Formula	Space group	Case	Theory	Remark	Result	expt.
Cu-Co compound Cu3Co	Immm, orthorhombic	-	GGA-PBEsol	-	formation enthalpy 0.19 eV atom⁻¹	-
rock-salt RbF	Fm-3m	+1% uniaxial strain along [001]	HSE06@PBE	-	theoretical direct gap Eg,dir 7.921 eV	unstrained RbF (Fm-3m): band gap = 10.3 eV
Mg-Hf-Ti-Ni compound MgHf4TiNi6	Imm2, orthorhombic	+0.5% (001) biaxial strain	CHGNet 0.3.0 (machine-learned potential)	-	volume per atom 15.4 Å³ per atom	-
barium strontium lead fluoride (BaSrPbF6)	Imm2, orthorhombic	-2% strain applied along the [100] axis	r²SCAN	-	theoretical electronic band gap 5.43 eV	-
Pt-Co-Rh compound Pt2Co3Rh	Pmm2, orthorhombic	-	MACE-MPA-0 (machine-learned potential)	without LO-TO splitting	highest-frequency Γ mode without LO–TO splitting 215 cm-1	-
HfNb5MoN7	I4mm	-	MACE-MPA-0 (machine-learned potential)	-	K0 304 GPa	-
Mg3Zn3S4Se2	P3m1	-2% uniaxial strain along [1-100]	HSE	-	theoretical electronic band gap 3.00 eV	-
TiTaRe4	F-43m	-	SevenNet-0 (machine-learned potential)	-	K0 297 GPa	-
Y-Pt-Zn-In compound Y2Pt4ZnIn3	P-4m2, tetragonal	-	r²SCAN	-	mean density of states in a window of roughly ±0.2 eV centred on EF 0.409 states/eV per atom	-
rubidium chromium vanadium chloride (RbCrVCl6)	P-31m, trigonal	-	GGA-PBEsol	-	formation enthalpy -1.37 eV atom⁻¹	-
ordered Bi2S1.5Te1.5	Cm, monoclinic	-3% (0001) biaxial strain	rev-vdW-DF2	doubtful: it relaxed to a cell whose proportions differ from the given one's by over 8%	theoretical direct gap Eg,dir 0.441 eV	unstrained Bi2S1.5Te1.5 (alloy, R-3m): band gap = 0.2 eV (ARPES at 10-80 K)
BaGe2O3	C2/c, monoclinic	under an applied pressure of 2 GPa	HSE	-	absorption edge at α = 10 μm⁻¹ 2.947 eV; reflectivity at 589 nm 15.57 %; RI at 589 nm 2.303; extinction coefficient at 589 nm 0.000; RI at 193 nm 1.837; extinction coefficient at 193 nm 0.851	-
PdCoIn4	P4/mmm	-	MS-PBEl	-	formation enthalpy -0.16 eV atom⁻¹	-
In2Al5Sb6As	R3m	-3% biaxial strain in the (0001) plane	PBEsol0	-	theoretical direct gap Eg,dir 1.330 eV	-
RuPd4IrSi3	Amm2	-	GGA-PBEsol	-	formation enthalpy -0.58 eV atom⁻¹	-
ordered Ga0.25Al0.75Sb0.25P0.25As0.5	Imm2, orthorhombic	Imm2 ordered phase, 100% dissimilar pairs	PET-MAD-S 1.6+D3(BJ) (machine-learned potential)	-	volume per atom 23.4 Å³ per atom	-